Simulation summary

r2SCAN meta-GGA gives CrNiP (Pnma) a formation energy of -0.6 eV/atom.
r2SCAN meta-GGA gives Re3Co (P63/mmc) a formation energy of 0.0 eV/atom.
r2SCAN meta-GGA gives CuAlMo2O8 (C2/c) a formation energy of -2.2 eV/atom.
r2SCAN meta-GGA predicts that NiTi4S8 (C2/m) has a formation energy of -1.4 eV/atom.
r2SCAN+rVV10 gives Cu6ZrWS8 (F-43m) a formation energy of -0.6 eV/atom.
r2SCAN meta-GGA gives TbTiGe (I4/mmm) (no spin) a formation energy of -0.7 eV/atom.
r2SCAN meta-GGA predicts that MgCdO2 (Pna21) has a formation energy of -2.0 eV/atom.
r2SCAN meta-GGA predicts that Cd2ZnSe3 (Imm2) has a formation energy of -0.8 eV/atom.
r2SCAN meta-GGA predicts that C49 TiSi2 (Cmcm) has a formation energy of -0.5 eV/atom. Experiment gives TiSi2 (Fddd) a formation enthalpy of -42.9 kcal/mol (298 K).
r2SCAN+rVV10 predicts that MgB2O4 (Pbcn) has a formation energy of -2.7 eV/atom.
r2SCAN meta-GGA gives LaCrO3 (Pnma) a formation energy of -3.2 eV/atom. When it is measured, the formation enthalpy is -1536 kJ/mol (298.15 K, from solid-state cell emf measured at 875-1175 K).
r2SCAN meta-GGA predicts that MgNi3H6 (R-3m) has a formation energy of -0.1 eV/atom.
r2SCAN meta-GGA predicts that Nb6NiRh (Pm-3) has a formation energy of -0.2 eV/atom.
r2SCAN+rVV10 gives wurtzite-stannite Cu2ZnSiS4 a formation energy of -0.7 eV/atom.
r2SCAN+U+rVV10 predicts that Cu5FeO8 (F-43m) has a formation energy of -0.8 eV/atom.
r2SCAN+rVV10 predicts that NaInTe2 (Ibam) (no spin) has a formation energy of -0.7 eV/atom.